Calculations on monoclinic TiHfGeSi3 in C2 with MACE-MPA-0 (machine-learned potential) yield a volume of 15.6 Å³/atom. Calculations on monoclinic Sn3HfS8 in C2/m with PBE+D3(BJ) yield a volume of 22.4 Å³/atom. Experiment gives Ba2N (R-3m) a volume of 35.03 Å³/atom (293 K, diffraction). Calculations on rhombohedral Ba2N in R-3m with rev-vdW-DF2 yield a volume of 35.5 Å³/atom. With DFT-PBE, we obtain for HfWO5 in Pm a volume of 14.0 Å³/atom. With DFT-PBEsol, we obtain for tetragonal VLu2AsS8 in I-4m2 a volume of 23.0 Å³/atom. With DFT-PBE, we obtain for Pd5Ni in P-3m1 a volume of 14.7 Å³/atom. With SevenNet-0 (machine-learned potential), we obtain for Sr3CrN3 in P63/m a volume of 19.8 Å³/atom. Calculations on monoclinic VScAs2Br2 in Pm with PBE+D3(BJ) yield a volume of 22.8 Å³/atom. Experimentally, TiLi2F6 (P42/mnm) has a volume of 10.64 Å³/atom (diffraction). Calculations on trirutile TiLi2F6 with r2SCAN+D3(BJ)-ATM yield a volume of 10.4 Å³/atom. In the lab, MgF2 (P42/mnm) shows a volume of 10.87 Å³/atom (diffraction). With PET-MAD-S 1.6 (machine-learned potential), we obtain for rutile MgF2 in P42/mnm a volume of 10.8 Å³/atom. As measured, MoPbO4 (I41/a) has a volume of 14.88 Å³/atom (diffraction). With LAK, we obtain for wulfenite (MoPbO4) in I41/a a volume of 15.2 Å³/atom. With DFT-PBE, we obtain for Ge3Sn3P8 in P-6 a volume of 27.1 Å³/atom. Calculations on tetragonal Bi2O2S in I4/mmm with PBE+D3 yield a volume of 18.2 Å³/atom. In experiments on In2S3 (R-3c), the volume is 21.83 Å³/atom (diffraction). Calculations on In2S3 in Cm with SevenNet-0+D3(BJ) (machine-learned potential) yield a volume of 25.4 Å³/atom. Calculations on tetragonal ZrHfGe2O8 in I-4 with MACE-MPA-0 (machine-learned potential) yield a volume of 10.7 Å³/atom. Calculations on Y4Ni3PtSb4 in P-43m with DFT-PBE yield a volume of 22.2 Å³/atom.